Simulation summary

crystal & space group & system & experiment & functional & remark & volume per atom [A^3/atom] \\
\hline
BaMg2AgSi & I4mm & - & - & SevenNet-0 (machine-learned potential) & - & 25.9 \\
CoPt2Cu3 & Pmmm & +1% biaxial strain in the (001) plane & - & DFT-LDA & - & 12.3 \\
ordered Sn$_{0.25}$Ge$_{0.625}$Si$_{0.125}$ & Pmm2 & - & - & DFT (r2SCAN) & - & 25.4 \\
MgSc$_2$O & R-3m & - & - & SevenNet-l3i5 (machine-learned potential) & - & 17.3 \\
Ag$_2$FeSnS$_4$ & Fmm2 & -2% biaxial strain in the (001) plane & unstrained Ag2FeSnS4 (I-42m): volume = 22.57 Å³/atom (diffraction) & SevenNet-0 (machine-learned potential) & - & 22.7 \\
Ta$_5$NbMo$_6$ & Immm & -3% biaxial strain in the (100) plane & - & MACE-MPA-0 (machine-learned potential) & - & 16.5 \\
Pt$_2$PdMn$_3$ & P3m1 & - & - & hybrid DFT (HSE06) & not the ground state & 15.9 \\
Au3InBi & P3m1 & +2% biaxial strain in the (0001) plane & - & OFR2 & - & 22.9 \\